DFT results

[r²SCAN] BaCaGaO3ScSn [No. 129], (001) face: WF = 1.48 eV
[r²SCAN] Sr2Gd5As5O2 [I4/mmm] (remark: the magnetic order is undecided): magnetic moment = 0.00 μB/atom
[the study of doping limits (r²SCAN, against HSE06's band edges)] alpha-LiFeO2-type lithium indium oxide: p-type doping limit relative to the valence band maximum = 1.28 eV, n-type pinning energy below the CBM = -0.09 eV
[r²SCAN] B10CdHf2Nb2O2Ti2 [No. 187]: volume per atom = 10.4 Å³ per atom
[r²SCAN] C8KO6Ta3Ti9 [No. 157], face: (2 -1 4): proportion of the surface exposed as {2−14} planes in the Wulff construction = 22 %
[r²SCANh] β-tungsten diphosphide: E_form = -0.42 eV atom⁻¹
[GGA-PBEsol] C40 tantalum digermanide: density ρ = 11.42 g/cm^3, energy relative to competing phases = -73 meV atom⁻¹, total DOS at the Fermi energy = 0.41 per eV per atom; vs measured: density 11.28 g/cm³ (CrSi2 type, pycnometric)
[QSGW with the vertex] calcium oxide (CaO): vertex-corrected QSGW band gap = 7.36 eV, minimum vertical gap Eg,dir at the vertex-corrected QSGW level = 7.78 eV; vs measured: band gap 7.0 eV, smallest direct gap 6.88 eV (NaCl structure, 2 K, at X)
[r²SCAN] ZrSnTe [P4/nmm], (001) surface, slab: large: E_ads(F) from r2SCAN = -1.14 eV
[r²SCAN+rVV10] AsGaNaSbSr3Te2 [No. 14]: density ρ = 4.67 g/cm^3, energy relative to competing phases = 35 meV atom⁻¹, atomisation energy per atom = 3.62 eV atom⁻¹
[r²SCAN] lanthanum aluminum oxide La3AlO6 [No. 36], (110) face: IE (semilocal DFT) = 5.00 eV, semilocal electron affinity χ = E_vac − EC = 0.28 eV
[the study of a defect (r²SCAN+rVV10, against HSE06's band edges)] beryllium scandium telluride BeSc2Te4 [No. 62], H interstitial (H_i): ΔEf of the defect at midgap under optimal growth conditions for its formation = 1.54 eV
[r²SCAN+rVV10] NSb3Th [No. 11]: volume per atom = 26.8 Å³ per atom
[r²SCAN+U] MoTeO6 [R-3]: volume per atom = 12.1 Å³ per atom
[PET-MAD, on structures that it relaxed and DFT didn't] vanadium cadmium carbide V16Cd8C11 [No. 166], (0001) face (remark: on (0001), next to Cd): MLIP activation barrier Ea for H2O dissociation from the gas phase at MLIP-optimized geometries = 1.08 eV, dissociation barrier of adsorbed H2O (MLIP, on MLIP-relaxed structures) = 1.43 eV, ETS for H2O dissociation (relaxed and evaluated with an ML potential) = 1.08 eV, dissociative adsorption energy of H2O with fragments on neighboring sites, relaxed and evaluated with a machine-learned potential = -0.01 eV
[r²SCAN] MgCd2ZnSe4 [I-4]: high-frequency dielectric constant ε∞ (r2SCAN) = 5.78
[learned potential, on a structure that it relaxed and DFT didn't] Mn3Rh4PdAgIn3 [P4/nmm], (001) surface, slab: large: E_ads(O) from an ML potential on its own relaxed geometry without DFT relaxation = 0.22 eV, ML-potential ΔE_ads(CO) on the ML-relaxed, not DFT-relaxed, structure = -0.44 eV, MLIP-predicted ΔE_O* − ΔE_CO* on a structure relaxed with the MLIP only = 0.66 eV
[HSE] claudetite arsenic trioxide: calculated minimum direct energy gap = 4.91 eV, calculated Eg (with SOC) = 4.70 eV; vs measured: band gap 4.0 eV (monoclinic)
[RPA on RPBE's orbitals, for r²SCAN's lowest face] PtAlSi [F-43m]: E_surf (RPA) = 1.45 J/m^2
[r²SCAN] KNaNb2O6 [Amm2]: bulk elastic modulus = 139 GPa; vs measured: KNaNb2O6 (alloy, Amm2): bulk modulus 120.3 GPa (98% dense, resonant ultrasound spectroscopy)
[r²SCAN+rVV10] BrI12LiNi6 [No. 148]: magnetic moment = 0.00 μB/atom
[r²SCAN] MnP-type PdGe [Pnma]: modulus of rigidity (G) = 53 GPa, modulus of elasticity in tension = 141 GPa
[r²SCAN] Nd2Mn2O7 [Fd-3m] (remark: 4f moments left out): magnetic moment = 0.55 μB/atom
[the study of adsorption in HSE06 (starting from r²SCAN's structures)] calcium cobalt zirconium oxide CaCoZr2O6 [No. 148], (0001) face: H2O adsorption energy (HSE06) = -0.45 eV, NH3 adsorption energy (HSE06) = -0.86 eV, E_ads(H2O) − E_ads(NH3) (HSE06) = 0.41 eV
[r²SCAN] rubidium magnesium phosphate (RbMgPO4) [No. 62], no spin: density ρ = 2.95 g/cm^3, atomisation energy per atom = 5.16 eV atom⁻¹
[r²SCAN] RhIr [I41/amd]: volume per atom = 13.9 Å³ per atom
[r²SCAN+rVV10] potassium vanadium chloride KVCl3 [No. 194]: E_form = -2.00 eV atom⁻¹; vs measured: KVCl3 (phase not stated): formation enthalpy -235.1 kcal/mol, or -2.039 eV/atom
[r²SCAN] tantalum molybdenum sulfide TaMoS3 [No. 182]: bulk elastic modulus = 122 GPa
[r²SCAN+rVV10] MgZnI4 [Pnma]: volume per atom = 35.9 Å³ per atom
[r²SCAN] intermetallic LuTa4Re3Os2 [No. 166]: E_form = -0.45 eV atom⁻¹
[HSE] double perovskite La2MgO6Zr, neutral O vacancy (V_O), O-rich: formation energy = 6.58 eV
[r²SCAN] α-LiNOSi: bulk elastic modulus = 112 GPa